Calculated properties

Calculations on HfPbO3 (space group I4/mcm, no. 140) with r2SCAN yield an atomic volume of 14 A^3/atom. In the lab, HfPbO3 (Pbam) shows a volume of 13.97 Å³/atom (diffraction).

With PBEsol, we obtain for YLaO3 (space group Imma, no. 74) ((100) in-plane biaxial strain of +1%) an atomic volume of 15 A^3/atom.

Calculations on Pb2Ta (space group Fddd, no. 70) (uniaxial [010] strain of +3%) with r2SCAN yield an atomic volume of 24 A^3/atom.

Calculations on ordered In0.5Al0.5S (space group Cm, no. 8) with PBEsol yield an atomic volume of 23 A^3/atom.

With LC-ωPBE, we obtain for Zn3SeTe2 (space group C222) an atomic volume of 23 A^3/atom.

Calculations on Ba7Bi3N2 (space group I4/mmm) with r2SCAN yield an atomic volume of 36 A^3/atom.

With PBEsol, we obtain for ordered Hg0.5Mg0.5Te (space group R3m, no. 160) an atomic volume of 34 A^3/atom.

With GFN1-xTB (tight binding), we obtain for BiSe2 (space group P-1, no. 2) (under 2 GPa) an atomic volume of 24 A^3/atom.

Calculations on Al5NiPtRu3 (space group P4mm, no. 99) with PBEsol yield an atomic volume of 13 A^3/atom.

With rev-vdW-DF2, we obtain for Nb3AsS6 (space group P21/m, no. 11) an atomic volume of 18 A^3/atom.

Calculations on Ir10MoV (space group Imm2, no. 44) with PBEsol yield an atomic volume of 14 A^3/atom.

With LDA, we obtain for HfMnIrGe (space group F-43m) an atomic volume of 14 A^3/atom.